DFT results

## cubic BP
vdW-DF3-opt2 results
cell parameter a: 4.537 angstrom
experimental value: a = 4.538 Å (zincblende, 298 K)

## V2AlC MAX phase in P63/mmc, no. 194
rev-vdW-DF2 results
elastic tensor component C33: 328 GPa
elastic tensor component C44: 152 GPa
elastic tensor component C66: 134 GPa

## monoclinic Ag3VO4, geometry: r2SCAN
HISS results
theoretical minimum direct band gap: 3.08 eV

## rock-salt PbTe, r2SCAN+rVV10 optimized structure
HSE results
theoretical bandgap: 1.1 eV
experimental value: band gap = 0.31 eV (direct)

## Tl3AsSe3 in R3m, no. 160, r2SCAN+rVV10 optimized structure
DD-RSH-CAM with spin-orbit coupling results
theoretical bandgap: 0.9 eV
experimental value: band gap = 1.3 eV

## La2Zr2O7 pyrochlore
HSEsol results
heat of formation: -3.7 eV atom⁻¹
experimental value: formation enthalpy = -4102 kJ/mol (powder, 298 K, high-temperature oxide melt drop solution calorimetry)

## defect pyrochlore AgSbO3
PBE+D3 results
V/N: 14 Å³ per atom
experimental value: volume = 13.44 Å³/atom (298 K, diffraction)

## orthorhombic Sb2Se3 in Pnma
HSE06+D3 results
theoretical bandgap: 1.4 eV
experimental value: band gap = 1.2 eV (300 K)

## Hg3Se2Br2 in C2/m
r2SCAN+D4 results
heat of formation: -0.5 eV atom⁻¹

## NbBr5 in P-1
B3LYP results
remark: it relaxed far from the starting structure
V/N: 122 Å³ per atom
experimental value: volume = 30.28 Å³/atom (215 K, diffraction)

## YbFe2O4 in R-3m, no. 166
revPBE results
longitudinal acoustic velocity (v_L): 5.49 km/s
shear-wave speed: 2.71 km/s
Debye temperature θ_D: 386 K

## ZnSe
revTPSS results
cell parameter a: 5.679 angstrom
experimental value: a = 5.667 Å (zinc blende, 300 K)

## portlandite Ca(OH)2
revTPSS results
compression modulus: 29 GPa
experimental value: bulk modulus = 32.4 GPa (trigonal portlandite (brucite group), single crystal, Brillouin spectroscopy)

## monoclinic NiWO4
r2SCANh results
V/N: 11 Å³ per atom
experimental value: volume = 10.65 Å³/atom (diffraction)

## ZnS2 in Pa-3, no. 205, geometry: r2SCAN
B3LYP results
theoretical minimum direct band gap: 3.32 eV

## full-Heusler Fe2MnSi
r²SCAN results
V/N: 11 Å³ per atom
experimental value: volume = 10.92 Å³/atom (diffraction)

## bromargyrite (AgBr)
r2SCAN+D3 results
remark: of the electrons alone, at long wavelengths
refractive index: 2.30
optical anisotropy Δn: 0.000
experimental value: refractive index = 2.2 (mid-IR optics)

## pyrochlore Yb2Ti2O7
optB86b-vdW results
cell parameter a: 10.055 angstrom
experimental value: a = 10.02 Å (cubic pyrochlore, 250 K, neutron powder diffraction)

## Be2C in Fm-3m
rev-vdW-DF2 results
compression modulus: 204 GPa

## vulcanite CuTe in Pmmn
B3LYP results
remark: it relaxed far from the starting structure
cell parameter a: 3.288 angstrom
lattice parameter b: 4.163 angstrom
c lattice constant: 10.824 angstrom
experimental value: a = 3.154, b = 4.093, c = 6.962 Å (vulcanite, orthorhombic Pmmn, on the paper's own axes)

## K2ReH9 in P-62m
r2SCAN0 results
V/N: 12 Å³ per atom
experimental value: volume = 12.30 Å³/atom (diffraction)

## δ-AuSn
revPBE results
V/N: 24 Å³ per atom
experimental value: volume = 22.35 Å³/atom (diffraction)

## alpha-Bi2O2(SeO3)
r²SCAN results
high-frequency dielectric constant: 4.66

## A15 Nb3Al in Pm-3n
LDA results
net magnetic moment μ: 0.0 Bohr magnetons per atom